First-principles data

We ran LDA+SOC on Au [Fm$\bar{3}$m] (P = 8 GPa) and found that its average DOS within approximately ±0.2 eV of the Fermi level is 0.290 states/eV per atom and its mean magnitude of the group velocity on the Fermi surface is 13.09 10⁵ m/s.

When Janus SSeSn (biaxially strained by +2.4% in the (0001) plane, cell otherwise fixed) is calculated with HSE06@PBE, the theoretical E$_{gap}$ is 1.39 eV. As measured, SSeSn (alloy, P-3m1) has a band gap of 1.59 eV (nanostructure, diffuse reflectance).

We ran PW91 on δ-HfN and found that its bulk modulus B$_{0}$ is 274 GPa. Measurements on it find a bulk modulus of 306 GPa (rock salt).

We ran MACE-MPA-0 (machine-learned potential) on N$_{4}$Sn$_{3}$ [I$\bar{4}$3d] and found that its formation enthalpy is 0.27 eV per atom.

When ordered Mg$_{0.25}$Cd$_{0.75}$S [Pm] is calculated with PET-OMat-S (machine-learned potential), the cell volume per atom is 25.4 Å^3/atom.

When PbPtSeTe [P4/mmm] is calculated with DFT (PBEsol), the cell volume per atom is 23.9 Å^3/atom.

We ran PBE+D4 on MgZn3O4 [P3m1] (+1.5% biaxial strain in the (0001) plane) and found that its theoretical E$_{gap}$ is 1.10 eV. Measurements on MgZn3O4 (alloy, P63mc) find a band gap of 3.83 eV (film, optical absorption).

When LuYZrTa [Pmm2] is calculated with DFT (PBEsol), the cell volume per atom is 23.5 Å^3/atom.

We ran DFT (PBE) on Na2CaOF2 [P4/mmm] (+1% uniaxial strain along [001]) and found that its theoretical E$_{g}$ (direct) is 2.214 eV.

We ran r2SCAN meta-GGA on Au$_{3}$PdSn [P3m1] ((0001) in-plane biaxial strain of -1.5%) and found that its lattice strain Δd/d$_{0}$ of the (0001) planes is 2.076 %.

When O$_{6}$Pt$_{3}$Zn [Cmmm] (+0.5% uniaxial deformation along [100]) is calculated with DFT (PBEsol), the strain energy per atom is 0.210 meV atom⁻¹ and the longitudinal stress in uniaxial tension (+) or compression (−) is 1.378 GPa.

We ran DFT (PBEsol) on TaVC2 [P4/mmm] and found that its elastic stiffness coefficient c$_{13}$ is 117.8 GPa, its elastic stiffness coefficient c$_{33}$ is 749.8 GPa and its elastic stiffness coefficient c$_{44}$ is 184.8 GPa.

When Pb2TiSnO6 [Pmm2] is calculated with HSE06 hybrid DFT, the theoretical E$_{g}$ (direct) is 3.414 eV.

We ran GLLB-SC on NaInTe2 [I4/mcm] (at 2 GPa) and found that its hole effective mass (harmonic mean over directions) is 0.507 mₑ.

We ran DFT (PBE) on Ba$_{3}$O$_{9}$Sn$_{2}$Zr [Cmmm] ((001) in-plane biaxial strain of -2.25%) and found that its cell volume per atom is 14.4 Å^3/atom.

When cubic O$_{3}$PbZr [Pm$\bar{3}$m] is calculated with PET-OMat-S (machine-learned potential), the cell volume per atom is 14.7 Å^3/atom. Measurements on O3PbZr (Pbam) find a volume of 14.27 Å³/atom (100 K, diffraction).

We ran BLYP on N$_{2}$ScY [P4/mmm] (remark: doubtful: the gap is so narrow that the bands may be crossed or inverted) and found that its theoretical E$_{gap}$ is 0.11 eV.

When Gd2Ru3Ga9 [Cmcm] is calculated with PBE+U, the net spin moment is 0.00 μ_B/atom.

When F$_{6}$LiMnRb [Imma] is calculated with PBE+U, the formation enthalpy is -2.79 eV per atom.

When Ti [Im-3m] is calculated with r2SCAN meta-GGA, the net spin moment is 1.45 μ_B/atom.

When AlInN$_{4}$Sc$_{2}$ [P2/m] is calculated with HSE06 hybrid DFT, the theoretical E$_{g}$ (direct) is 2.715 eV.

When O$_{3}$PbTi [Pm$\bar{3}$m] (in the unit cell of PbHfO$_{3}$) is calculated with DFT (PBE), the theoretical E$_{g}$ (direct) is 1.725 eV.

When Ga$_{3}$STe$_{2}$ [P$\bar{3}$m1] (P$\bar{3}$m1 chemical order, 33% hetero-pairs) is calculated with DFT-LDA, the average DOS within approximately ±0.4 eV of the Fermi level is 0.418 states/eV per atom.

When CN$_{2}$Ti$_{3}$ [Cmmm] is calculated with r2SCAN meta-GGA, the cell volume per atom is 9.7 Å^3/atom.